Computed values

| Compound | Space group | System | Theory | Cell volume per atom [Å³/atom] | measured |
|---|---|---|---|---|---|
| Cd$_{2}$Mg$_{2}$Se$_{3}$Te | P3m1 | - | PBEsol | 28.6 | - |
| Zr$_{2}$IrCo$_{3}$ | R$\bar{3}$m | - | PET-OMat-S (machine-learned potential) | 14.6 | - |
| Sc$_{3}$TlO | Pm$\bar{3}$m | - | LAK | 18.2 | - |
| KWOsO$_{6}$ | P312 | - | PET-OMat-S (machine-learned potential) | 16.2 | - |
| TaGe2 | Fddd | - | PBEsol | 17.7 | TaGe2 (P6222): volume 15.79 Å³/atom (diffraction) |
| Tl$_{2}$MnSnTe$_{4}$ | I$\bar{4}$2m | (001) plane strained biaxially by -2% | MACE-MPA-0 (machine-learned potential) | 33.3 | unstrained Tl2MnSnTe4 (I-42m): volume 31.72 Å³/atom (175 K, diffraction) |
| PtNb$_{2}$Se$_{6}$ | C2/m | under 3 GPa pressure | r2SCAN+D3(BJ) | 20.6 | - |
| InGaSb2 | P4/mmm | - | PET-OMat-S (machine-learned potential) | 26.7 | - |
| aluminum | Pm$\bar{3}$n | - | r2SCAN | 16.4 | Al (Fm-3m): volume 16.60 Å³/atom (diffraction) |
| Ni$_{3}$AuAl$_{2}$ | P6/mmm | - | PET-OMat-S (machine-learned potential) | 14.8 | - |
| ZrRuCoIn | F-43m | - | r2SCAN-L | 16.2 | - |
| TaNb4N5 | R-3m | at 1.5 GPa | MACE-MPA-0 (machine-learned potential) | 11.0 | - |
| LaYAl$_{2}$O$_{6}$ | Imm2 | -0.8% axial strain in the [100] direction | PET-OMat-S (machine-learned potential) | 10.8 | - |
| LiAgScAlS$_{4}$ | I$\bar{4}$ | - | PET-OMat-S (machine-learned potential) | 22.3 | - |
| ZrPt$_{5}$Co$_{2}$ | I4/mmm | spins antiparallel between neighbouring (001) planes | HSE06 | 15.2 | - |
| TaNbAs2 | Imm2 | +2.4% biaxial strain in the (001) plane | PBEsol | 17.5 | - |
| InCuS | Pnma | - | PBEsol | 19.3 | - |
| V$_{15}$Cr | Cmmm | - | r2SCAN | 13.1 | - |
| TiSn$_{2}$O$_{6}$ | P$\bar{3}$1m | ordered P$\bar{3}$1m structure with 33% unlike-atom pairs | PBEsol | 11.4 | - |
| Zr$_{2}$OsSi$_{2}$ | C2/m | - | r2SCAN | 17.1 | - |
| Zr5Al2B3 | R-3m | - | PET-OMat-S (machine-learned potential) | 17.9 | - |
| PtS$_{2}$F$_{2}$ | C2/m | under 3 GPa pressure | optB88-vdW | 17.3 | - |
| CoPtPd$_{2}$Si$_{5}$ | P3m1 | - | r2SCAN+SOC | 15.2 | - |
| Zr$_{2}$MnCu | I4/mmm | - | MACE-MPA-0 (machine-learned potential) | 17.3 | - |